crystal	symmetry	system	method	remark	result	measured
Bi4Se7Si	P-3m1	-3% biaxial strain parallel to (0001)	rVV10	-	energy relative to the unstrained cell 13.82 meV/atom; mean in-plane stress, positive in tension -2.668 GPa	-
F12MnSnTl4	R-3m	-	GGA-PBEsol	-	largest spin moment on one atom 2.672 μB	-
CeIrAl4Ga2	P4/mmm	at 6 GPa	HSE	-	density of states within about 0.2 eV of the Fermi level 0.269 states/eV per atom	-
3R-silver gallium oxide	-	-	TPSSh	-	volume 12.1 Å³/atom	AgGaO2 (Pna21): volume = 13.59 Å³/atom (293 K, diffraction)
Sr2ZrTaO6	Fm-3m	-	GGA-PBEsol	without LO-TO splitting	highest zone-center phonon frequency 822 cm-1	-
C8H2Br4O4	C2/m	-	SevenNet-0+D3(BJ) (machine-learned potential)	-	formation energy -0.44 eV/atom	-
I4Rb2S	I4/mmm	-	AM05	doubtful	hole mass (harmonic mean over directions) 4.357 m_e	-
Cd4OTe3	P3m1	-	HSE12	-	calculated smallest direct gap 0.696 eV; hole mass (harmonic mean over directions) 0.261 m_e	-
Ag2Al	Immm	-	SevenNet-l3i5 (machine-learned potential)	-	volume 17.0 Å³/atom	-
AlInSe6Zn3	R3	+1.5% biaxial strain parallel to (0001)	MACE-MPA-0 (machine-learned potential)	-	energy relative to the unstrained cell 3.193 meV/atom; mean in-plane stress, positive in tension 1.288 GPa	-
Fe4ReV	F-43m	-	r²SCAN	doubtful	orbital moment of the most magnetic element 0.061 μB	-
CoNi6Pt	Pmm2	-	MACE-MPA-0 (machine-learned potential)	-	bulk modulus 213 GPa	-
S4Se2VZr2	P3m1	-	DFT-LDA	-	net magnetic moment 0.09 μB/atom	-
O6Pb2ScTa	I4/m	-	r²SCAN	-	volume 13.3 Å³/atom	-
Hf5Mn3	P4/mmm	-	PET-OMat-S (machine-learned potential)	-	volume 17.4 Å³/atom	-
silicon monosulfide	C2/m	-	MN15	-	calculated band gap 2.21 eV	-
CoNi2PtSi4	Amm2	Amm2 ordered phase, 50% dissimilar pairs	r²SCAN	-	formation energy -0.30 eV/atom	-
CaAu4In2	I4/mmm	-	WC	-	density of states within about 0.2 eV of the Fermi level 0.283 states/eV per atom	-
C18H12CuS12	P-1	-	LAK	doubtful: it includes the strain energy of another functional's geometry	formation energy -0.01 eV/atom	-
FeO3Sc	P4mm	-	r2SCAN+rVV10	-	volume 11.9 Å³/atom	-
Mo2S6Ti	Cm	-1% biaxial strain parallel to (100)	DFT-LDA	-	calculated band gap 0.00 eV	-
CdKSe4SnTl	I222	-	OFR2	-	formation energy -0.71 eV/atom	-
Bi2Nb6Zn	P-62m	keeping the Zr6ZnBi2 lattice	PBEsol+DMFT	-	calculated band gap 0.00 eV	-
Al2CoO8S	Cmmm	-	PBEsol+DMFT	-	largest lasting moment of a d shell in the paramagnet 0.962 μB; largest instantaneous moment of a d shell 1.512 μB	-